B2NP (Amm2) by GFN1-xTB (tight binding) -> cell volume per atom 10.7 A^3/atom
diamond-cubic Ge (Fd-3m) by MACE-MPA-0 (machine-learned potential) -> cell volume per atom 23.4 A^3/atom [expt.: volume = 22.63 Å³/atom (298 K, diffraction)]
WIr2Ag (P4/mmm) by PBEsol -> cell volume per atom 15.1 A^3/atom
InAl2As3 (I-4m2) by PBEsol -> cell volume per atom 24.6 A^3/atom